First-principles data

Crystal; Symmetry; Method; Result; experiment
Sr3Ir2Sn4; C2/m; r2SCAN; "real part of the dielectric function at 633 nm 2.1; imaginary permittivity ε″ at 633 nm 16"; -
VCrRh2; P4/mmm; r2SCAN; density of electronic states at ε_F 0.67 per eV per atom; -
Hf2Rh5Au; Pbam; r2SCAN; "lightness (L*) 74; a* value 0.00; CIE b* -9; C*_ab 9"; -
K3NiO2; P42/mnm; r2SCAN; "G-modulus 14.6 GPa; Young's modulus of elasticity 38.3 GPa; Poisson ratio 0.31; crystal density 2.74 g/cm3; bulk modulus 31.2 GPa; elastic anisotropy index Aᵁ 1.8"; -
Li3Pa2ZrSe6; C2/m; r2SCAN; volume per atom 22.4 Å^3/atom; -
SrMoON2; Pmc21; HSE06; calculated electronic band gap 1.41 eV; -
CuRh2O4; Fd-3m; r2SCAN+U; volume per atom 11.1 Å^3/atom; CuRh2O4 (I41/amd): volume = 10.76 Å³/atom (295 K, diffraction)
SrMg3Zn3; P63/m; r2SCAN; "σ_abs/V for a small spherical nanoparticle in water at λ = 400–700 nm 13 μm²/μm³; σ_abs/V for a small spherical nanoparticle in water at λ = 700–1350 nm 3.0 μm²/μm³"; -